Task: estimate the DFT (PBE) result for a neutral O interstitial defect (O_i) in trigonal Cd5MgS3Se3 in P3m1 (supercell size: 36 atoms, reference: pure elements).
Answer: formation energy -0.03 eV

Task: estimate the PET-OMat-S (machine-learned potential) result for a two-dimensional crystal of trigonal NbSSe in P-3m1 (1L) (remark: doubtful: it includes the strain energy of another functional's geometry).
Answer: formation energy -0.93 eV atom⁻¹

Q: What does DFT (LDA) give for the (11-20) surface of MgSnCS in R3m (5.7 Å film)?
A: The surface energy is -0.08 J/m2.

Task: estimate the DFT (r2SCAN) result for the (11-20) facet of trigonal ordered AlP0.5As0.5 in P3m1 (9.9 Å thick).
Answer: ionization potential 5.84 eV

Task: estimate the DFT (r2SCAN) result for Ag at the Zn position (Ag_Zn) (site 2 of 5) in trigonal magnesium zinc oxide (MgZn5O6) in P3m1 (substitution level 1/15).
Answer: energy of substitution 4.17 eV

Task: estimate the DFT (LDA) result for BaAu2O4 in I41/a.
Answer: unit cell dimension a 6.355 Å and c lattice constant 10.20 Å
Measurements on it find a = 6.43, c = 10.251 Å (diffraction).

Q: What does mBJ give for La at the Ca position (La_Ca) in hexagonal calcium gold arsenide (CaAuAs) in P63/mmc (12.5% La substitution) (remark: doubtful)?
A: The total magnetization of the cell is 0.000 Bohr magnetons and the maximum local spin moment is 0.000 Bohr magnetons.

Task: estimate the AM05 result for the (110) surface of GeNiSi in F-43m (4.0 Å film).
Answer: vacuum work function 4.41 eV

Task: estimate the SevenNet-0 (machine-learned potential) result for GeSi2C2Sn in P3m1 (remark: without LO-TO splitting).
Answer: highest-frequency Γ mode without LO–TO splitting 733 cm-1

Task: estimate the optB88-vdW result for cubic ordered Zn0.75Cd0.25O in Pm-3m.
Answer: average volume per atom 11.0 Å^3/atom

Task: estimate the DFT (PBE) result for the (10-11) surface of RhCo in R-3m (4.5 Å film).
Answer: vacuum work function 4.58 eV

Q: What does r2SCAN+SOC give for a neutral vacancy on the Ag sublattice (V_Ag) in tetragonal Ag-Cu-In compound AgCuIn4 in I422 (supercell size: 24 atoms)?
A: The D(E) averaged from about 0.4 eV below to about 0.4 eV above E_F is 0.383 states/eV per atom.